NaLi3(SO4)2 (P1)
functional: HSE06 hybrid DFT
cell volume per atom: 12 Å3/atom

K1 Pr1 Se4 Si1 (P2₁, #4)
functional: r2SCAN meta-GGA
cell volume per atom: 29 Å3/atom

PtGe2I6 (Fdd2)
functional: r²SCAN+rVV10
cell volume per atom: 44 Å3/atom

Rb2 S6 Sn1 Y2 (P3̄1m, #162)
functional: r2SCAN meta-GGA
cell volume per atom: 29 Å3/atom

Be1 Br1 F1 (Cmc2₁, #36)
functional: HSE06 hybrid DFT
cell volume per atom: 22 Å3/atom

Mg5 O4 Te1 (P4/nmm, #129)
functional: r²SCAN+rVV10
cell volume per atom: 13 Å3/atom

Nb2Os (I4/mmm)
functional: r2SCAN meta-GGA
cell volume per atom: 17 Å3/atom

KZn2P2 (I4/mmm)
functional: r2SCAN meta-GGA
cell volume per atom: 21 Å3/atom

Au1 Cu1 O6 Se2 (P2₁/c, #14)
functional: r2SCAN meta-GGA
cell volume per atom: 13 Å3/atom

La1 N2 U1 (R3̄m, #166)
functional: r2SCAN meta-GGA
cell volume per atom: 16 Å3/atom

Ce1 Pt1 Si1 (I4₁md, #109)
functional: GGA-PBE
cell volume per atom: 21 Å3/atom

Co1 O6 Pt3 (Cmmm, #65)
functional: r²SCAN+U
cell volume per atom: 11 Å3/atom

cubic BaFeO₃ (Pm3̄m, #221)
functional: GGA-PBE
cell volume per atom: 12 Å3/atom
experiment: BaFeO3 (R3m): volume 13.08 Å³/atom (293 K, diffraction)

Fe3 Ti2 Zn2 (P6/mmm, #191)
functional: GGA-PBE
cell volume per atom: 14 Å3/atom

Na₃VO₄ (sodium orthovanadate) (I4̄2m, #121), nonmagnetic calculation
functional: r2SCAN meta-GGA
cell volume per atom: 14 Å3/atom

F4 Mn1 Na2 (Pbam, #55)
functional: r²SCAN+U
cell volume per atom: 13 Å3/atom

Ca4SbI5 (Cmmm)
functional: r²SCAN+D3
cell volume per atom: 38 Å3/atom

Cu1 Pt2 Th1 (Pnma, #62)
functional: r2SCAN meta-GGA
cell volume per atom: 18 Å3/atom

rock-salt lanthanum phosphide (Fm3̄m, #225)
functional: r2SCAN meta-GGA
cell volume per atom: 28 Å3/atom
experiment: volume 27.34 Å³/atom (diffraction)

Cl6 Fe1 Li1 Tl2 (P2₁/c, #14)
functional: r²SCAN+U+rVV10
cell volume per atom: 23 Å3/atom

Bi1 Br1 Mn1 Se2 (R3m, #160)
functional: r²SCAN+rVV10
cell volume per atom: 27 Å3/atom

orthorhombic perovskite barium zirconium sulfide
functional: GGA-PBE
cell volume per atom: 25 Å3/atom

N2 O2 S3 (C2/c, #15)
functional: r²SCAN+D4
cell volume per atom: 17 Å3/atom

F10 Hg3 Zr1 (Cmcm, #63)
functional: PBE0
cell volume per atom: 13 Å3/atom